Simulation summary

hybrid DFT (HSE06) gives GaAl3C2O2 [Fmm2] (-1.6% strain applied along the [010] axis) a theoretical direct gap Eg,dir of 2.234 eV, a strain energy per atom of 2.204 meV/atom and an axial stress under uniaxial loading (tensile positive) of -3.900 GPa.

In the lab, unstrained MgO (Fm-3m) shows a volume of 9.34 Å³/atom (diffraction). DFT (r2SCAN) gives B1 MgO (+1.6% strain applied along the [110] axis) an average volume per atom of 9.4 Å3/atom.